First-principles data

zirconia (ZrO2) [P42/nmc, #137], (100) in-plane biaxial strain of -4.5%; GW (G0W0 from PBE); calculated band gap E_g: 5.16 eV; vs lab value: unstrained ZrO2 (tetragonal, P42/nmc): band gap = 5.8 eV
Ba2ZrTiO6 [Fm-3m, #225]; SevenNet-l3i5 (machine-learned potential); lowest zone-centre optic mode frequency (negative when imaginary): 90.31 cm⁻¹
C1b MnPtSn, under an applied pressure of 6 GPa; GGA-PBE; N(E) within ~0.2 eV of E_F: 0.607 states/eV per atom; mean Fermi velocity ⟨v_F⟩: 5.120 10⁵ m/s; spin polarisation of the electronic states near the Fermi level: -20.09 %; maximum atom-resolved spin moment: 3.592 μ_B; vs lab value: MnPtSn (cubic half-Heusler, F-43m) at ambient pressure: ordered moment = 3.52 μB (for Mn, 2 K, powder neutron diffraction)
HgTi3 [Pm-3m, #221]; DFT-LDA; formation enthalpy: -0.15 eV per atom
cubic silicon nitride, under an applied pressure of 8 GPa; PBE+D4; CBM effective mass: 0.39 m₀; vs lab value: Si3N4 (amorphous): electron mass = 0.5 m_e (film, approximate value)
NaLiTa2O6 [R3, #146], uniaxial strain ∥ [11-20]: -1.5%; GGA-PBE; E_strain: 1.673 meV atom⁻¹; uniaxial stress (+ tensile, − compressive): -2.816 GPa
Hf2AlC3 [P-3m1, #164]; revPBE; calculated band gap E_g: 0.00 eV
titanium nitride (TiN), (001) in-plane biaxial strain of -0.75%; r2SCAN meta-GGA; N(E) within ~0.2 eV of E_F: 0.405 states/eV per atom; mean Fermi velocity ⟨v_F⟩: 7.334 10⁵ m/s; E_strain: 2.421 meV atom⁻¹; avg. in-plane stress (+ = tension): -5.335 GPa
wurtzite cadmium oxide; GGA-PBE; compression modulus: 89 GPa; vs lab value: CdO (monteponite, Fm-3m): bulk modulus = 148 GPa (isothermal)
spinel tricobalt tetrasulfide; RPBE; calculated band gap E_g: 0.00 eV
Sc6TeSe5 [P3m1, #156]; PBE+D3(BJ); ρ: 4.866 g cm⁻³; mean nearest-neighbor separation: 2.695 Å; unit-cell edge length a: 3.789 Å; c-axis length: 21.74 Å; mean first-shell distance at the Sc site: 2.785 Å
Ba2TiSnO6 [P4/mmm, #123], uniaxial strain ∥ [001]: -1%; GGA-PBEsol (remark: doubtful); harmonic average of the effective mass of holes over crystal directions: 1.100 m₀
Li2TaVO6 [R3, #146], lattice fixed to that of Li2TaNbO6; GGA-PBEsol; mean nearest-neighbor separation: 1.862 Å; mean bond length between the V site and its 6 nearest neighbours: 1.928 Å
PbMgCdSn2S5 [Amm2, #38]; GGA-PBE; cell volume per atom: 23.7 Å³ per atom
HZO (HfZrO4) [C2/m, #12]; GGA-PBEsol; shortest interatomic distance involving Zr: 2.182 Å
CuSn3O4 [P4mm, #99], +4.5% (100) biaxial strain, out-of-plane dimension fixed; rev-vdW-DF2; N(E) within ~0.2 eV of E_F: 0.246 states/eV per atom; avg. in-plane stress (+ = tension): 3.257 GPa